DFT results

TiSi₂O₆ (space group C2) by PBEsol (remark: doubtful) -> electron effective mass m* 5.78 m_e
Li2Pb2Se3 (space group C2/m) by PBEsol -> theoretical density 6.382 g/cm^3, mean NN distance 2.606 Å, lattice constant b 4.321 Å, c-axis length 6.850 Å, ∠(a, c) of the conventional cell 117.3 degrees, mean distance between the lead site and the 5 closest atoms 3.013 Å
CuSn₃Zn₂O₆ (space group Cmm2) by rev-vdW-DF2 -> enthalpy of formation -1.2 eV atom⁻¹
HfZr₆N₇ (space group R3̄m), at 6 GPa by r2SCAN -> cell volume per atom 12 Å^3/atom
La₄IrRh₃Au₂ (space group Cm), uniaxial [100] strain of +0.75% by r2SCAN -> theoretical electronic band gap 0.0 eV
CdGe₂O₂Cl₂ (space group C2/m) by LDA -> mh* (harmonic average over directions) 1.715 m_e
La₂FeIr₄Ga₃ (space group P4̄m2) by PBEsol (remark: not the ground state) -> S-wave velocity of the polycrystalline material 1.778 km/s, elastic Debye temperature θD 227.1 K
InAl₃N₂P₂ (space group P3m1) by PET-OMat-S (machine-learned potential) -> isotropic shear modulus μ (Hill approximation) 45.54 GPa, Young's modulus (Voigt–Reuss–Hill average) 117.9 GPa, second-order elastic constant C11 139.3 GPa, second-order elastic constant C12 52.07 GPa, second-order elastic constant C13 69.11 GPa, second-order elastic constant C33 231.1 GPa
Au₄Ni₃ (space group Cm) by PET-OMat-S (machine-learned potential) -> isotropic shear modulus μ (Hill approximation) 29.34 GPa, Young's modulus (Voigt–Reuss–Hill average) 82.80 GPa, Poisson's ratio from the Hill-averaged bulk and shear moduli 0.411, aggregate compressional wave velocity VP 3.557 km/s, S-wave velocity of the polycrystalline material 1.384 km/s, elastic Debye temperature θD 189.7 K
HfCo5 (space group F-43m) by PBEsol -> incompressibility 214 GPa
Pb4Se5S (space group C2/m) by PBEsol -> theoretical density 7.483 g/cm^3, mean NN distance 2.779 Å, a-axis length 17.93 Å, lattice constant b 4.221 Å, c-axis length 8.114 Å, ∠(a, c) of the conventional cell 114.8 degrees
TaMoS₂Se₂ (space group R3m) by rev-vdW-DF2 -> electronic density of states near the Fermi level (within about 0.2 eV) 0.446 states/eV per atom
W₂Rh₂CoAl₅ (space group P1̄), P1̄ ordered phase by PET-OMat-S (machine-learned potential) -> incompressibility 170 GPa
Hf₄Fe₄Cu₂Rh₂AlIn₃ (space group Fmm2), -1% (001) biaxial strain by r2SCAN -> electronic density of states near the Fermi level (within about 0.4 eV) 0.632 states/eV per atom, spin polarisation near the Fermi level -8.81 %, largest local magnetic moment (spin contribution) 2.132 Bohr magnetons
MgY2Ag (space group Amm2) by PET-OMat-S (machine-learned potential) -> cell volume per atom 26 Å^3/atom
C₄H₁₁NO₂Se (space group Pmn2₁) by GW (G0W0@HSE06) -> theoretical electronic band gap 7.7 eV
Pd2NiSi4 (space group C2/m), -0.8% uniaxial strain along [100] by LDA -> electronic density of states near the Fermi level (within about 0.2 eV) 0.341 states/eV per atom
Mg3HfTi2Ag6 (space group Cmmm), +1% uniaxial strain along [100] by MS-PBEl -> magnetic moment per atom 0.3 μB per atom
VMn₃Te₈ (space group R3̄m) by HSE06 -> theoretical electronic band gap 0.0 eV
Li₃BiS₄ (space group I4/mmm) by PET-MAD-S 1.6 (machine-learned potential) -> wavenumber of the lowest-lying optical phonon at the Brillouin zone centre (negative if imaginary) -45.66 cm⁻¹
HfCoSi (space group Pnma), -1.2% (001) biaxial strain by r2SCAN -> a-axis length 6.284 Å, lattice constant b 3.765 Å, c-axis length 7.092 Å, theoretical density 10.51 g/cm^3, mean NN distance 2.432 Å, minimum distance from Hf to its nearest neighbors 2.697 Å
Sc₃Pt₄Zn₂ (space group C2/m) by PBEsol (remark: without LO-TO splitting) -> highest-frequency Γ mode without LO–TO splitting 273 cm⁻¹
YN₂ (space group Fm3̄m) by HSE06 -> enthalpy of formation 0.8 eV atom⁻¹
corundum-type Mg₄Ta₂O₉ (space group P3̄c1), ordered P3̄c1 structure with 50% unlike-atom pairs by PBEsol -> cell volume per atom 11 Å^3/atom [measured: Mg4Ta2O9 (P-3c1): volume = 10.82 Å³/atom (diffraction)]
Ca₃Cr₂O₇ (space group I4/mmm) by PBEsol (remark: not the ground state) -> magnetic moment per atom 0.3 μB per atom
Al3B3P4As2 (space group P3m1) by PBEsol (remark: without LO-TO splitting) -> highest-frequency Γ mode without LO–TO splitting 741 cm⁻¹
GeSi5 (space group P2/c), +1% biaxial strain in the (001) plane by BEEF-vdW -> cell volume per atom 21 Å^3/atom
RbGeCl3 (space group R-3) by HSE06 -> enthalpy of formation -1.3 eV atom⁻¹
Hf₂ZrTiSi₄ (space group Pm) by r2SCAN -> a-axis length 5.200 Å, lattice constant b 3.742 Å, c-axis length 6.822 Å, theoretical density 7.610 g/cm^3, mean NN distance 2.556 Å, ∠(a, c) of the conventional cell 90.56 degrees
InB₃N₄ (space group R3m) by LDA (remark: doubtful: it includes the strain energy of another functional's geometry) -> enthalpy of formation -0.6 eV atom⁻¹
Cu3Pd3In2SnSb (space group Pm), +1.5% biaxial strain in the (001) plane by r2SCAN (remark: doubtful) -> E(ε) − E(0) 4.171 meV/atom
Rh2I5Br (space group Cm) by PBEsol+DMFT -> maximum long-time d-shell magnetic moment in the paramagnetic phase 0.000 Bohr magnetons, largest equal-time local magnetic moment of any d shell 1.133 Bohr magnetons